Computed values

Task: estimate the DFT-PBEsol result for the Cd(Ti) defect in InNTi3 in R-3m, rhombohedral (substitution level 1/21).
Answer: unit-cell edge length a 5.936 Å, c 7.230 Å, average distance from the dopant site to its 2 nearest neighbors 2.312 Å and relative change in volume per atom 1.319 %

Q: What does DFT-r2SCAN give for As2Bi2O4Se3 in Amm2, orthorhombic (remark: doubtful: the cell and its end members may not have kept one structure)?
A: The energy of mixing ΔE_mix (reference states: Bi4Se3O4 and As4Se3O4, both in space group Amm2) is 23.80 meV/atom.

Task: estimate the DFT-r2SCAN result for MoAu5 in Amm2.
Answer: cell volume per atom 17.2 A^3/atom

Q: What does DFT-HSE06 give for FeHf2In (110) in P4/mmm, tetragonal (4.3 Å slab)?
A: The work function is 4.12 eV.

Q: What does DFT-HSE06 give for Ge4S2SnTe3 (11-20) in R3m, rhombohedral (6.1 Å slab) (remark: doubtful: it includes the strain energy of another functional's geometry)?
A: The surface formation energy is 0.29 J m⁻².

Measurements on undoped Bi2Se2Te (alloy, R-3m) find a band gap of 0.25 eV (ARPES at 10-80 K).
Q: What does r²SCAN+D3(BJ) give for the Lu(Bi) defect in skippenite (Bi2Se2Te) (25% Lu substitution)?
A: The calculated maximum bandgap in the neighbourhood of the Fermi energy is 1.258 eV and the calculated HOMO-LUMO energy gap ΔE_HL is 1.258 eV.

Task: estimate the DFT-HSE06 result for the neutral H(i) defect in AgF6KZr in P312, trigonal (27 atoms per supercell).
Answer: displacement d_max of the most displaced host atom 2.222 Å

Task: estimate the DFT-PBEsol result for the (100) surface of W4Mn in I4/m (3.4 Å film).
Answer: work function 4.14 eV

Task: estimate the DFT-HSE06 result for Cd7Se3Te4 in R3m, rhombohedral.
Answer: calculated maximum bandgap in the neighbourhood of the Fermi energy 1.041 eV and calculated HOMO-LUMO energy gap ΔE_HL 1.041 eV

Task: estimate the r²SCAN+rVV10 result for the neutral V(Sr) defect in double perovskite CoNbO6Sr2 in Fm-3m, cubic (40 atoms per supercell).
Answer: largest on-site spin moment 3.185 Bohr magnetons

Q: What does DFT-HSE06 give for CrMo4W4 (110) in Fmmm, orthorhombic (8.0 Å slab)?
A: The density of states within about 0.2 eV of the Fermi energy is 0.672 states/eV per atom.

Task: estimate the DFT (LDA) result for the Ge(Sn) defect (site 1 of 2) in AgCu4Ni8Sn3 in Pmmm, orthorhombic (substitution level 1/6) (remark: doubtful: it includes the strain energy of another functional's geometry).
Answer: substitution energy E_sub -0.49 eV

Task: estimate the DFT-HSE06 result for Pb2S3Sn in Imm2, orthorhombic.
Answer: unit-cell edge length a 4.168 Å, b 17.77 Å, c 4.246 Å, ρ 6.647 g/cm^3, ⟨d_NN⟩ 2.861 Å and shortest interatomic contact 2.729 Å

Q: What does MACE-MPA-0 (machine-learned potential) give for the Hg(In) defect in InSb (substitution level 1/16)?
A: The substitution energy E_sub is 0.43 eV.

Q: What does SevenNet-0 (machine-learned potential) give for the Mn(Cu) defect in Cu2GaTe4Zn in I-42m, tetragonal (substitution level 1/8)?
A: The substitution energy E_sub is -0.15 eV.

Task: estimate the r²SCAN+D3(BJ)-ATM result for the neutral Cs(i) defect in Cs2I6NaV in P-3m1, trigonal (pure-element reservoirs, 30-atom supercell) (remark: doubtful: it includes the strain energy of another functional's geometry).
Answer: formation energy E_f -2.45 eV